Q: What does DSH give for orthorhombic MgCd$_3$S$_2$Se$_2$ (Fmm2)?
A: The calculated electronic band gap is 2.75 eV.

Q: What does HSE06 give for monoclinic Sn$_3$Si$_4$Ge$_2$C$_3$ (Cm)?
A: The E$_{mix}$ (ref. SnGe$_2$C and SnSi$_2$C, both R3m) is 38.03 meV/atom.

Task: estimate the r²SCAN+D3(BJ) result for orthorhombic InSbS$_3$ (Cmc2$_1$).
Answer: cell volume per atom 23.7 Å³/atom

Task: estimate the r²SCAN+D3(BJ) result for Ca2Sb2O7 (C2/m).
Answer: average high-frequency dielectric constant 3.114 and zero-frequency electronic refractive index (directional average) 1.765

Q: What does optB88-vdW give for Pb6SeSTe4 (C2/m) (remark: doubtful: it includes the strain energy of another functional's geometry)?
A: The E$_{form}$ is -0.50 eV/atom.

Q: What does r²SCAN give for orthorhombic AcLuSe$_3$ (Cmcm)?
A: The lowest q = 0 optical phonon frequency ν$_{opt}$ (minus sign if imaginary) is 48.20 cm⁻¹.

Task: estimate the optB88-vdW result for rhombohedral Sr$_2$PCl (R-3m) (on the lattice of Ba2PCl).
Answer: average electron effective mass 0.26 mₑ

Q: What does GAM give for orthorhombic W$_2$Re (Cmmm)?
A: The electronic density of states near the Fermi level (within about 0.2 eV) is 0.674 states/eV per atom.

Task: estimate the MACE-MPA-0 (machine-learned potential) result for trigonal Hf$_3$ZrAl$_2$ (P-3m1).
Answer: cell volume per atom 19.9 Å³/atom

Q: What does PET-OMat-S (machine-learned potential) give for trigonal TiSi$_2$C$_3$ (P3m1)?
A: The c$_{44}$ is 40.86 GPa and the ν$_H$ is 0.299.

Q: What does HSE06 give for tetragonal TiNbVBi (I4/mmm)?
A: The electronic density of states near the Fermi level (within about 0.4 eV) is 0.511 states/eV per atom, the max. Γ phonon freq. (computed cell) is 260.2 cm⁻¹ and the E$_{mix}$ (ref. Ti$_2$VBi and Nb$_2$VBi, both P4/mmm) is -11.81 meV/atom.

Q: What does LDA give for cubic NaAg$_3$ZrS$_4$ (P-43m)?
A: The E$_{form}$ is -0.82 eV/atom.

Task: estimate the PBEsol result for hexagonal molybdenum phosphide (MoP) (P-6m2).
Answer: c$_{13}$ 167.8 GPa, c$_{33}$ 517.3 GPa, c$_{44}$ 183.8 GPa, ν$_H$ 0.246, speed of sound (longitudinal, polycrystalline) 7.617 km s⁻¹ and shear sound speed (polycrystalline) 4.422 km s⁻¹

Task: estimate the r²SCAN result for tetragonal Ba$_3$GeSe$_5$ (I4/mcm).
Answer: hole effective mass (harmonic mean over directions) 0.600 mₑ

Q: What does HSE06 give for trigonal RbMoSeO$_6$ (P312) (+1% uniaxial strain along [11-20])?
A: The calculated electronic band gap is 0.00 eV.

Task: estimate the r²SCAN-L result for tetragonal Hf$_4$PtCu (P4/mmm).
Answer: E$_{form}$ -0.44 eV/atom

Task: estimate the PBEsol result for orthorhombic lanthanum tantalate.
Answer: ε$_s$ 45.8
Measurements on LaTaO4 (monoclinic P21/c) find a static permittivity of 21.2 (ceramic, 300 K, infrared reflectivity fit).

Task: estimate the HSE06 result for Cu2HgSnSe3Te (Cm) (remark: doubtful).
Answer: calculated electronic band gap 0.32 eV

Task: estimate the PBEsol+DMFT result for HfCo2Ga (Fm-3m).
Answer: largest persistent d-electron local moment in the paramagnet 0.406 μB, maximum equal-time d-shell moment 1.435 μB and quasiparticle mass enhancement 1.795

Q: What does r²SCAN give for cubic MgZrIrTl (F-43m) (remark: without LO-TO splitting)?
A: The highest phonon wavenumber at q = 0 (without LO–TO splitting) is 278 cm⁻¹.

Task: estimate the PBEsol result for tetragonal Hf$_3$ZrO$_8$ (P-4m2) (remark: without LO-TO splitting).
Answer: highest phonon wavenumber at q = 0 (without LO–TO splitting) 659 cm⁻¹

Q: What does PET-OMAD-S (machine-learned potential) give for Ti4C2SiSn (P-6m2) (remark: without LO-TO splitting)?
A: The highest phonon wavenumber at q = 0 (without LO–TO splitting) is 635 cm⁻¹.

Task: estimate the PBEsol result for trigonal Ga$_6$P$_2$AsSb$_3$ (P3m1) (+2.4% uniaxial strain along [0001]) (remark: without LO-TO splitting).
Answer: highest phonon wavenumber at q = 0 (without LO–TO splitting) 337 cm⁻¹

Task: estimate the rVV10 result for rhombohedral Ba$_3$Bi$_2$Se$_6$ (R-3m).
Answer: K$_0$ 40 GPa